compound  space group  system  theory  remark  result  expt.
MgFe2SiO6  P-1  -  DFT-PBE  -  total magnetic moment per atom 0.00 μ_B/atom  -
Na2MnTeO6  P21/c  -  DFT-PBE  -  calculated bandgap energy 0.65 eV  -
Y4Co4Ga  C2/m  -  DFT-r2SCAN  -  volumetric mass density 6.21 g/cm³; signed distance to the hull of all other phases (positive above) 56 meV per atom; cohesive energy per atom 4.47 eV/atom; D(EF) 0.60 per eV per atom  -
Fe2O(AsO4)  I4_1md  -  a study of an altermagnet's splitting in HSE06 (with r2SCAN's k-mesh correction)  from a coarse k-mesh  average altermagnetic spin splitting (HSE06) 0.153 eV  -
Fe2S3  R-3c  transition: Néel  r2SCAN fit to orders  -  Weiss temperature θ from a fit to spin-configuration energies -1716 K; magnon bandwidth W from a fit to the energies of magnetic configurations 299 meV; spin-wave velocity (total-energy mapping) 103.7 km/s  -
Bi2MnGaO6  Cm  -  r2SCAN+U+rVV10  the magnetic order is undecided  total magnetic moment per atom 0.40 μ_B/atom  -
loellingite FeAs2  -  -  DFT-PBE  -  mean atomic volume 15.3 A^3/atom  volume 15.23 Å³/atom (diffraction)
MgBeMnO4  Pnma  -  r2SCAN+U  -  volumetric mass density 3.95 g/cm³  -